Simulation summary

ScNi2 (space group Fd-3m) by r2SCAN -> formation energy -0.49 eV per atom; vs expt.: formation enthalpy = -129 kJ/mol (powder, direct synthesis calorimetry)
ZrCu4Zn4 (space group I4/mmm) by r2SCAN -> mean Bader charge (Zr) 1.51 e, mean Bader charge (Cu) -0.38 e, mean Bader charge (Zn) 0.01 e
samarium uranium oxide Sm$_{2}$UO$_{6}$ (space group Immm, no. 71) by r2SCAN -> formation energy -3.69 eV per atom
Pd7Cu4Ag (space group C2/m) by r2SCAN -> mean Bader basin volume (Pd) 15.5 Å³, mean Bader basin volume (Cu) 11.4 Å³, mean Bader basin volume (Ag) 14.9 Å³
calcium scandium sulfide CaSc$_{4}$S$_{6}$ (space group Cmcm, no. 63) by r2SCAN -> states at the Fermi level per eV per atom of its element (Ca 3d) 0.066, states at the Fermi level per eV per atom of its element (Sc 3d) 0.86, states at the Fermi level per eV per atom of its element (S 3p) 0.060
lithium titanium sulfide Li$_{4}$Ti$_{3}$S$_{8}$ (space group R-3m, no. 166) by r2SCAN -> mean Bader basin volume (Li) 3.6 Å³, mean Bader basin volume (Ti) 8.8 Å³, mean Bader basin volume (S) 29.0 Å³
RaAsF (space group Cmcm) by r2SCAN+rVV10 -> electrons per atom (filled shells, As 4s) 1.8, band centre from the Fermi level (filled shells, As 4s) -10.47 eV, electrons per atom (filled shells, As 4p) 3.8, band centre from the Fermi level (filled shells, As 4p) -2.38 eV, electrons per atom (filled shells, F 2p) 5.8, band centre from the Fermi level (filled shells, F 2p) -5.49 eV
Hf-Zr-Sn compound Hf$_{2}$ZrSn (space group Cmcm, no. 63) by r2SCAN -> absorption of a small sphere in water (400 to 700 nm) 15 μm²/μm³, absorption of a small sphere in water (700 to 1350 nm) 5.2 μm²/μm³